Benchmark for C11H8AuCl2N (Cc)

### Volume
| source | value | notes |
|---|---|---|
| lab | 11.93 Å³/atom | 293 K, diffraction |
| r²SCAN+rVV10 | 11.23 Å³/atom | calculated |